Simulation summary

crystal & symmetry & system & experimental value & method & result \\
\hline
monoclinic CoNi$_{3}$Si$_{4}$Ta$_{4}$ & No. 6 & - & - & MACE-MPA-0 (machine-learned potential) & Voigt–Reuss–Hill shear modulus 115.7 GPa; Young's modulus E in the Hill approximation 300.1 GPa; Poisson's ratio (Voigt–Reuss–Hill average) 0.297; polycrystalline longitudinal elastic wave velocity v$_{l}$ 6.005 km s⁻¹; polycrystalline shear wave velocity 3.224 km s⁻¹; θ$_{D}$ from the mean sound velocity 452.1 K \\
tetragonal MgO$_{2}$Zn & No. 123 & -2.25% biaxial strain in the (100) plane & MgO2Zn (alloy, P63mc): band gap 4.5 eV (film) & GLLB-SC & calculated minimum direct band gap 4.167 eV \\